Computed values

r2SCAN meta-GGA predicts that TaAl3 (P63/mmc) has a cell volume per atom of 15.8 Å^3/atom. Measurements on TaAl3 (I4/mmm) find a volume of 15.75 Å³/atom (293 K, diffraction). HSE06 hybrid DFT gives Al1 Ba2 Bi1 O6 (Fm-3m) a cell volume per atom of 13.3 Å^3/atom.